{"compound": "KBaLaI6", "space_group": "Fdd2", "method": "DFT-r2SCAN", "volume [Å³ per atom]": 54.8}
{"compound": "AgHgTeI", "space_group": "Pmma", "method": "r2SCAN+rVV10", "volume [Å³ per atom]": 33.7}
{"compound": "Sr4As2O", "space_group": "I4/mmm", "method": "DFT-HSE06", "volume [Å³ per atom]": 27.4}
{"compound": "magnesium hexafluorosilicate", "space_group": "P42nm", "method": "DFT-r2SCAN", "volume [Å³ per atom]": 10.9}
{"compound": "Te3O8", "space_group": "C2", "method": "DFT-r2SCAN", "volume [Å³ per atom]": 13.7}
{"compound": "Ag3SO4", "space_group": "Fm-3m", "method": "DFT (LDA)", "volume [Å³ per atom]": 12.8}
{"compound": "Gd2MoO6", "space_group": "Ccce", "method": "DFT-r2SCAN", "volume [Å³ per atom]": 13.4}
{"compound": "RbNa5As2", "space_group": "P-3m1", "method": "r2SCAN+rVV10", "volume [Å³ per atom]": 27.0}
{"compound": "Ag5Re3O12", "space_group": "P-4", "system": "spin-unpolarized", "method": "DFT-r2SCAN", "volume [Å³ per atom]": 17.8}
{"compound": "Yb2FeP2", "space_group": "Cmc21", "method": "DFT-r2SCAN", "volume [Å³ per atom]": 20.1}
{"compound": "Ag3AsCl6", "space_group": "C2/m", "method": "DFT-r2SCAN", "volume [Å³ per atom]": 25.2}
{"compound": "Tl4TiO4", "space_group": "Cm", "method": "DFT-HSE06", "volume [Å³ per atom]": 20.4}
{"compound": "BaZnAs", "space_group": "I-4m2", "method": "DFT-r2SCAN", "volume [Å³ per atom]": 28.0}
{"compound": "MgPd2Sn", "space_group": "Fm-3m", "method": "DFT-PBE", "volume [Å³ per atom]": 17.2}
{"compound": "TlCl", "space_group": "Pm-3m", "method": "r2SCAN+rVV10", "volume [Å³ per atom]": 27.3, "observed": "volume 29.68 Å³/atom (diffraction)"}
{"compound": "K3TbSe3", "space_group": "R3m", "method": "DFT-PBE", "volume [Å³ per atom]": 35.2}